First-principles data

Formula & Symmetry & Case & Functional & Remark & Result & expt. \\
\hline
Ag5FBr4 & I4/mmm & at 6 GPa & GFN1-xTB (tight binding) & - & calculated bandgap energy 1.11 eV & - \\
ordered Mg$_{0.5}$Zn$_{0.5}$O & P3m1 & -2.4% biaxial strain in the (0001) plane & HSE06@PBE & - & calculated lowest direct band-gap energy E$_{dir}$ 3.106 eV & Mg0.5Zn0.5O (alloy, P63mc): band gap 4.5 eV (film) \\
WSSe & - & sheet & RPBE & - & ionization potential 5.20 eV & - \\
SnSiGe$_{2}$O$_{8}$ & P$\bar{1}$ & - & r²SCAN & - & CBM effective mass 0.28 m0 & - \\
SiGe3O8 & Cmmm & - & SevenNet-l3i5 (machine-learned potential) & - & ΔE vs. Immm order -1.783 meV atom⁻¹ & - \\
alpha-Zr & P63/mmc & - & AM05 & - & cell volume per atom 22.5 Å^3/atom & volume 23.28 Å³/atom (diffraction) \\
CaGa$_{4}$ & I4/mmm & - & PET-OMAD-S (machine-learned potential) & - & cell volume per atom 19.6 Å^3/atom & - \\
Mo$_{2}$CoNiSi$_{8}$ & P2/m & - & PET-OMat-S (machine-learned potential) & - & cell volume per atom 14.4 Å^3/atom & - \\
Na$_{2}$La$_{2}$Mn$_{3}$O$_{10}$ & I4/mmm & - & r²SCAN & - & net spin moment 0.53 μB per atom & - \\
PbSnS2 & - & sheet, +0.75% biaxial strain in its plane & GLLB-SC & - & calculated lowest direct band-gap energy E$_{dir}$ 2.638 eV & - \\
Ga$_{5}$AlN$_{6}$ & R3 & -0.5% uniaxial strain along [0001] & r²SCAN & - & cell volume per atom 11.2 Å^3/atom & - \\
HfSiO$_{4}$ & P2 & - & HSE06@PBE & - & calculated lowest direct band-gap energy E$_{dir}$ 6.484 eV & - \\
ordered Ge$_{0.625}$Si$_{0.375}$ & P3m1 & at 1 GPa & PBE & - & relative change in volume ΔV/V$_{0}$ -1.352 % & - \\
CuSn$_{2}$SbCl$_{8}$ & P4mm & - & LDA & - & hole effective mass (harmonic mean over directions) 0.983 m0 & - \\
Cu₂CrSiO₅ & P4/nmm, no. 129 & - & r²SCAN & - & largest local magnetic moment (spin contribution) 2.820 μ_B & - \\
Li$_{2}$TaNbO$_{6}$ & P4/m & - & PBE & - & enthalpy of formation -2.55 eV per atom & - \\
ordered GaP$_{0.5}$As$_{0.5}$ & Cm & -1.5% uniaxial strain along [100] & HSE06@PBE & - & calculated lowest direct band-gap energy E$_{dir}$ 1.572 eV & GaP0.5As0.5 (alloy, F-43m): smallest direct gap 2.04 eV (polycrystal, 1e+17 carriers per cm³, 300 K, electroreflectance) \\
CdMnZnS3 & Imm2 & +1.5% biaxial strain in the (001) plane, other dimensions held & PET-OMat-S+D3(BJ) (machine-learned potential) & - & strain energy per atom 3.991 meV atom⁻¹; direction-averaged in-plane stress σ$_{ip}$ (positive for tension) 1.903 GPa & - \\
RbGaOSe & Pmm2 & - & PBEsol & - & ρ 4.453 g/cm^3; average nearest-neighbour interatomic distance 2.246 Å; lattice constant a 3.335 Å; b 3.996 Å; c-axis lattice parameter 7.001 Å; average distance from the Rb site to its 2 nearest neighbors 2.686 Å & - \\
Ba$_{2}$LaNbO$_{6}$ & C2/m & -0.8% biaxial strain in the (010) plane & r²SCAN & - & cell volume per atom 16.0 Å^3/atom & unstrained Ba2LaNbO6 (C2/m): volume 16.10 Å³/atom (diffraction) \\
PbMgSeTe & R3m & - & PW91 & - & CBM effective mass 0.23 m0 & - \\
SbNbO4 & P21/c & started as P-1 & PBEsol & - & static dielectric constant ε$_{0}$ 37.0 & - \\
Rb$_{2}$BiPb$_{3}$ & R$\bar{3}$m & - & SevenNet-l3i5 (machine-learned potential) & - & bulk modulus B$_{0}$ 25 GPa & - \\
Mg$_{2}$HfZrO$_{6}$ & Fm$\bar{3}$m & - & AM05 & doubtful & hole effective mass (harmonic mean over directions) 1.575 m0 & - \\